{"compound": "Cd2TeSO8", "space_group": "P-4m2, #115", "method": "PET-OMAD-S+D3(BJ) (machine-learned potential)", "volume [Å³/atom]": 27.2}
{"compound": "SbI3", "space_group": "C2/m, #12", "method": "r²SCAN+rVV10", "volume [Å³/atom]": 41.4, "experiment": "SbI3 (R-3): volume 42.20 Å³/atom (diffraction)"}
{"compound": "Sc2Rh4TlAl", "space_group": "P4/mmm, #123", "method": "r2SCAN meta-GGA", "volume [Å³/atom]": 15.8}
{"compound": "stannite Cu2CdSnSe4", "space_group": "I-42m", "method": "SevenNet-l3i5 (machine-learned potential)", "volume [Å³/atom]": 25.4, "experiment": "volume 24.26 Å³/atom (diffraction)"}
{"compound": "Mg2RhIn", "space_group": "Cmcm, #63", "method": "r2SCAN meta-GGA", "volume [Å³/atom]": 17.6}
{"compound": "V3Nb2Al", "space_group": "P4/mmm", "method": "AM05", "volume [Å³/atom]": 14.9}
{"compound": "Ta4Mn", "space_group": "I4/m, #87", "method": "r2SCAN meta-GGA", "volume [Å³/atom]": 16.6}
{"compound": "half-Heusler YNiBi", "space_group": "F-43m, #216", "system": "+1% biaxial strain in the (001) plane", "method": "DFT (PBEsol)", "volume [Å³/atom]": 22.1}
{"compound": "NbFeBC", "space_group": "P4/nmm, #129", "method": "GAM", "remark": "doubtful", "volume [Å³/atom]": 9.7}
{"compound": "face-centered cubic Ar", "method": "r²SCAN+D3(BJ)", "volume [Å³/atom]": 37.1}
{"compound": "ordered SrZn2Ge0.5Si1.5", "space_group": "P-4m2, #115", "system": "-1% biaxial strain in the (001) plane", "method": "OFR2", "volume [Å³/atom]": 18.7}
{"compound": "Ag3ClI2", "space_group": "Imm2", "method": "r2SCAN meta-GGA", "volume [Å³/atom]": 32.3}